Simulation summary

MEAM (force field) gives hexagonal close-packed Ti (-0.8% uniaxial strain parallel to [1-100]) a volume of 17.6 A^3/atom. In experiments on unstrained Ti (P63/mmc), the volume is 17.66 Å³/atom (diffraction).

GGA-PBEsol gives MgPtZn in Pm a heat of formation of -0.52 eV/atom.

vdW-DF-C09 predicts that FeYO3 in #167 (remark: doubtful: it includes the strain energy of another functional's geometry) has a heat of formation of -2.62 eV/atom.

vdW-DF2 predicts that In2TlRbCl4 in #10 has a volume of 36.4 A^3/atom.

rVV10 gives Hf3Se2 in #139 (+1% uniaxial strain parallel to [110]) (remark: without LO-TO splitting) an ω_max(Γ) of 186 cm⁻¹.

GGA-PBEsol predicts that VZr2B4 in #71 has a calculated energy gap of 0.00 eV.

PET-OMat-S (machine-learned potential) gives GaTa2 in #194 a G_VRH of 53.55 GPa, a modulus of elasticity (Hill average) of 145.3 GPa, an elastic tensor component C11 of 269.2 GPa, an elastic tensor component C12 of 161.9 GPa, an elastic tensor component C13 of 75.40 GPa and an elastic tensor component C33 of 361.4 GPa.

HSE06 hybrid DFT gives InK5O4 in #10 a calculated minimum direct energy gap of 0.896 eV.

revTPSS gives ordered MoS1.5Te0.5 in #156 an electronic density of states near the Fermi level (within about 0.2 eV) of 0.348 states/eV per atom.

GGA-PBEsol gives ordered Cd0.5Zn0.5S0.25Se0.75 in #38 (remark: doubtful) an average electronic part of the relative permittivity of 7.430 and a mean long-wavelength refractive index of 2.726.

r2SCAN meta-GGA gives Cd4Mg2S3Se3 in #156 a lattice parameter a of 4.208 Å, a cell parameter along the c axis of 20.51 Å, a crystallographic density D_x of 4.390 g cm⁻³, a mean nearest-neighbour distance of 2.544 Å, a shortest center-to-vertex distance in the Mg coordination polyhedron of 2.453 Å and a largest Mg–ligand distance in the first coordination shell of 2.582 Å.

MS1 predicts that SnMg4Se5 in #71 has a volume of 22.1 A^3/atom.

r2SCAN meta-GGA gives AgCuTl2S4 in I-42m (+3.6% biaxial strain in the (001) plane) an out-of-plane strain normal to (001) of -5.652 %.

r2SCAN meta-GGA predicts that PdAu2Cu9 in P-3m1 has a softest optical mode frequency at q = 0 (negative if unstable) of 71.05 cm⁻¹.

HSE06 hybrid DFT predicts that LiInAs in P-3m1 has a calculated minimum direct energy gap of 0.493 eV and a directionally averaged hole effective mass (harmonic mean) of 0.112 m_0.

HSE06+BSE gives ordered SrS0.5Te0.5 in #160 an E_B of the lowest-lying direct exciton of 0.381 eV, a lowest bright exciton energy of 2.655 eV and a n(589 nm) with excitonic effects of 2.637.

GGA-PBEsol gives ordered Ga0.5Al0.5P0.75Sb0.25 in #8 a volume of 22.2 A^3/atom.

GGA-PBEsol predicts that AlLuCO in #166 (fixed ScAlCO cell) has a calculated minimum direct energy gap of 1.156 eV.

DFT-LDA gives BaPO3 in #225 an electron effective mass of 0.33 m_0.

HSE06 hybrid DFT gives IrLaPoO6 in #149 a softest optical mode frequency at q = 0 (negative if unstable) of 104.4 cm⁻¹.

GGA-PBEsol predicts that NiCo2Si3P6 in #5 (under biaxial strain of -1.2% in the (010) plane) has a softest optical mode frequency at q = 0 (negative if unstable) of 53.22 cm⁻¹.

rev-vdW-DF2 predicts that Ca2SCl2 in #166 (remark: without LO-TO splitting) has an ω_max(Γ) of 290 cm⁻¹.

BLYP predicts that ordered Mg0.5Hg0.5Te in #115 (under biaxial strain of +0.5% in the (001) plane) has a calculated minimum direct energy gap of 0.522 eV.

rVV10 predicts that Hf3SiO8 in #121 has a calculated energy gap of 4.56 eV.

r²SCAN+D3(BJ)-ATM gives Pt8Ta in #139 (-0.8% uniaxial strain parallel to [100]) an electronic density of states near the Fermi level (within about 0.2 eV) of 0.824 states/eV per atom, an energy relative to the unstrained structure of 0.809 meV atom⁻¹ and a stress along the uniaxial loading direction (positive for tension) of -2.051 GPa.

HSE06 hybrid DFT gives IrSrGe2 in #166 (under biaxial strain of +1.5% in the (0001) plane) a softest optical mode frequency at q = 0 (negative if unstable) of 19.77 cm⁻¹.

HSE06 hybrid DFT gives Ga4HgP4Se in #160 a calculated energy gap of 1.66 eV.

MACE-MPA-0 (machine-learned potential) gives TlMgO6Cl in #149 a volume of 11.9 A^3/atom.

r2SCAN meta-GGA predicts that TiHf2Mg in #123 (remark: without LO-TO splitting) has an ω_max(Γ) of 241 cm⁻¹.

rSCAN predicts that TiGe in #194 has a calculated energy gap of 0.00 eV.

HSE06 hybrid DFT predicts that Pt7CoGe2 in #8 (remark: doubtful) has an electronic density of states near the Fermi level (within about 0.2 eV) of 0.317 states/eV per atom.

r2SCAN meta-GGA predicts that RbScMgBr6 in P312 has an ε(0) of 6.3.